How well do first-principles methods describe C18H16Cl4N2O2 (P-1)?

Volume: calculated: r²SCAN+rVV10 10.38 Å³/atom | measured: 11.04 Å³/atom (273 K, diffraction)